Calculated properties

At the DFT (PBEsol) level, rhombohedral CdAl4P4Te (R3m, No. 160) shows an E_f of -0.45 eV/atom. According to optB86b-vdW, Nb2Pd (I4/mcm) (-0.8% biaxial strain in the (001) plane) has an electronic DOS in a window of about ±0.2 eV centered on the Fermi energy of 1.119 states/eV per atom, a total energy per atom referenced to zero strain of 2.676 meV atom⁻¹ and a mean biaxial stress (tension positive) of -2.971 GPa. According to DFT (PBEsol), rhombohedral CaCd3ZnTe5 (R3m, No. 160) has a calculated band gap E_g of 0.84 eV. According to r2SCAN+D4, rhombohedral zinc silicon nitride (R3m, No. 160) (under an applied pressure of 3 GPa) has an average volume per atom of 10.2 Å3/atom. According to DFT (PBEsol), monoclinic Be2Pb2P3Sb (C2, No. 5) (fixed Be2Sn2P3Sb cell) has an electronic DOS in a window of about ±0.2 eV centered on the Fermi energy of 0.086 states/eV per atom. According to r2SCAN meta-GGA, tetragonal AgCu2AlO4 (I-42m, No. 121) has an average volume per atom of 11.2 Å3/atom. At the HSE12s+SOC level, monoclinic TaNbW8Mo2 (Cm, No. 8) shows an electronic DOS in a window of about ±0.4 eV centered on the Fermi energy of 0.315 states/eV per atom and a ΔE_mix vs. Amm2 NbW4Mo and Amm2 TaW4Mo of 0.078 meV atom⁻¹. At the DFT-LDA level, orthorhombic Tl2PdClBr3 (Amm2, No. 38) shows an average volume per atom of 29.7 Å3/atom. At the TM level, beta-tungsten monoboride (uniaxial [001] strain of +0.5%) shows a calculated band gap E_g of 0.00 eV. Experimentally, unstrained WB (Cmcm) has a band gap of 0 eV (a metal, no gap). According to HSE06+BSE, tetragonal CsAcF4 (P4/mmm, No. 123) has a BSE refractive index at 589 nm of 1.604. According to SevenNet-l3i5 (machine-learned potential), cubic PdAl2F6 (Fm-3m, No. 225) has a lowest ω_opt(Γ) (< 0 if imaginary) of -197.8 cm⁻¹. At the LC-ωPBE level, orthorhombic Ga2SeTe2 (Imm2, No. 44) shows a calculated minimum vertical band gap of 6.563 eV. Experiment gives Ga2SeTe2 (defect zincblende, vacancies without long-range order, F-43m) a band gap of 1.27 eV (optical transmission and reflectance). At the HSE06 hybrid DFT level, kotulskite (palladium monotelluride) (P6_3/mmc, No. 194) shows an average volume per atom of 21.3 Å3/atom. In experiments on PdTe (P63/mmc), the volume is 21.17 Å³/atom (diffraction). According to PBEsol+U, paramontroseite vanadium dioxide (under biaxial strain of -2% in the (001) plane) has an electronic DOS in a window of about ±0.4 eV centered on the Fermi energy of 0.140 states/eV per atom, a spin polarization near the Fermi level of 99.93 % and a highest spin magnetic moment among all atomic sites of 1.092 Bohr magnetons. According to DFT-LDA, tetragonal CsRb3Te2 (P-4m2, No. 115) has a hole conductivity effective mass (directional harmonic mean) of 1.676 mₑ. At the PET-OMAD-S (machine-learned potential) level, BiInSb2S6 (Imm2) (remark: without LO-TO splitting) shows a highest Γ-point phonon frequency of 283 cm⁻¹. According to PBEsol+U, tetragonal AgZnNO4 (I-4, No. 82) has an average volume per atom of 11.9 Å3/atom. According to DFT (PBEsol), monoclinic Ba2MgIn3 (Cm, No. 8) (under an applied pressure of 2 GPa) (remark: without LO-TO splitting) has a highest Γ-point phonon frequency of 231 cm⁻¹. According to r2SCAN meta-GGA, monoclinic Be2ZnSe3 (Cc, No. 9) (under biaxial strain of +3.6% in the (001) plane) has a distance from beryllium to the furthest atom in its first coordination sphere of 2.338 angstrom and an ε_⊥ (normal to the (001) plane) of -1.588 %. At the DFT (PBEsol) level, trigonal SrAlGaGe2O8 (P3, No. 143) (remark: doubtful: the cell and its end members may not have kept one structure) shows a ΔE_mix vs. P-3 SrAl2Ge2O8 and P-3 SrGa2Ge2O8 of 1.313 meV atom⁻¹. According to optB88-vdW, orthorhombic Mo5Al (Cmmm, No. 65) (fixed Nb5Al cell) has an electronic DOS in a window of about ±0.2 eV centered on the Fermi energy of 1.062 states/eV per atom. At the DD-r2SCANH level, orthorhombic Al2HfO5 (Cmcm, No. 63) shows a calculated band gap E_g of 8.39 eV. At the HSE06 hybrid DFT level, tetragonal In3GaAl2As6 (P-4m2, No. 115) shows a calculated band gap E_g of 1.19 eV. At the r2SCAN meta-GGA level, rutile ruthenium dioxide (under biaxial strain of -2.25% in the (001) plane) shows a calculated band gap E_g of 0.00 eV. Experiment gives unstrained RuO2 (P42/mnm) a band gap of 0 eV (a metal, no gap). At the r2SCAN+rVV10 level, tetragonal SrAuSn2Si (I4mm, No. 107) shows an electronic DOS in a window of about ±0.2 eV centered on the Fermi energy of 0.218 states/eV per atom. At the M08-SO level, cubic ZnTlF3 (Pm-3m, No. 221) shows a calculated band gap E_g of 7.45 eV. At the HSE06 hybrid DFT level, InGa5B2Sb8 (R3m) (-3% uniaxial strain along [11-20], other dimensions held) shows a calculated band gap E_g of 0.00 eV. According to rVV10, tetragonal V3Se2 (I4/mmm, No. 139) (fixed V3S2 cell) has a lowest ω_opt(Γ) (< 0 if imaginary) of 80.69 cm⁻¹. At the DFT (PBEsol) level, orthorhombic TiRu2AgAl2 (Cmmm, No. 65) (remark: without LO-TO splitting) shows a highest Γ-point phonon frequency of 341 cm⁻¹. At the DFT (PBEsol) level, trigonal ditantalum silicide (P-3m1, No. 164) (under biaxial strain of -2% in the (10-10) plane) (remark: without LO-TO splitting) shows a highest Γ-point phonon frequency of 434 cm⁻¹. At the r2SCAN meta-GGA level, tetragonal Mg3Pt2Au (P4/mmm, No. 123) (under biaxial strain of -1.5% in the (110) plane) shows a lowest ω_opt(Γ) (< 0 if imaginary) of 60.47 cm⁻¹. At the DFT (PBEsol) level, orthorhombic BaPb2F6 (Immm, No. 71) (under an applied pressure of 10 GPa) shows a static relative permittivity of 13.2.